Simulation summary

Li2Ag3 (I4/mmm)
functional: MACE-MPA-0 (machine-learned potential)
average volume per atom: 16.6 A^3/atom

Hg2BiBr (R3m)
functional: PBE+D3(BJ)
average volume per atom: 37.1 A^3/atom

W3Mo5N8 (P-3m1)
functional: r2SCAN
average volume per atom: 10.1 A^3/atom

NbMoS3 (P21/m)
functional: PBE
average volume per atom: 17.3 A^3/atom

Cr3Re3C (Fd-3m)
functional: PBE
average volume per atom: 12.1 A^3/atom

Zn3SiO5 (P4/nmm), +1% biaxial strain in the (001) plane
functional: PET-OMAD-S (machine-learned potential)
average volume per atom: 10.6 A^3/atom

Si2GeSn (Pmm2), +3% biaxial strain in the (001) plane
functional: LDA
average volume per atom: 24.1 A^3/atom

TaNbC2 (P4/mmm)
functional: SevenNet-0 (machine-learned potential)
average volume per atom: 11.3 A^3/atom

LaPtInSi2 (Pmm2), [100] axis strained uniaxially by -1%
functional: PBE
average volume per atom: 20.5 A^3/atom

Mn2ZrSnO6 (R3)
functional: LDA
average volume per atom: 11.4 A^3/atom

WSSe (P-6m2), 1.5 GPa
functional: PET-OMAD-S+D3(BJ) (machine-learned potential)
average volume per atom: 17.3 A^3/atom

ZrSiC2 (R3m), under biaxial strain of +1.5% in the (0001) plane
functional: PBE
average volume per atom: 13.8 A^3/atom

HgSiNP (P3m1), [11-20] axis strained uniaxially by -1.5%
functional: PBE
average volume per atom: 17.6 A^3/atom

CrHf4NbN6 (P-3m1)
functional: PET-OMat-S (machine-learned potential)
average volume per atom: 11.0 A^3/atom

cubic potassium hexafluorosilicate (Fm-3m)
functional: PBEsol+D3
average volume per atom: 13.8 A^3/atom
lab value: volume 14.95 Å³/atom (298 K, diffraction)

lithium indium telluride (R3m), under biaxial strain of +1% in the (0001) plane
functional: PBE
average volume per atom: 34.7 A^3/atom

Pt2Hg2O7 (Fd-3m), [001] axis strained uniaxially by -1%
functional: PBE
average volume per atom: 12.5 A^3/atom

Cr3CP (Cmcm)
functional: PBE
average volume per atom: 10.6 A^3/atom

WSn2 (P6222)
functional: PBEsol
average volume per atom: 19.2 A^3/atom

K2InNiP2 (Cmce)
functional: PBE
average volume per atom: 24.2 A^3/atom

NiCuAl (P3m1)
functional: EAM (force field)
remark: doubtful: it relaxed to a cell whose proportions differ from the given one's by over 8%
average volume per atom: 13.1 A^3/atom

W3MoTe8 (P-6m2), -2.4% uniaxial strain along [11-20]
functional: rev-vdW-DF2
average volume per atom: 25.1 A^3/atom

GaInSb2 (P3m1), under biaxial strain of -1% in the (0001) plane
functional: LDA
average volume per atom: 30.2 A^3/atom

Al3Ga3WO12 (R3), 9 GPa
functional: LDA
average volume per atom: 9.0 A^3/atom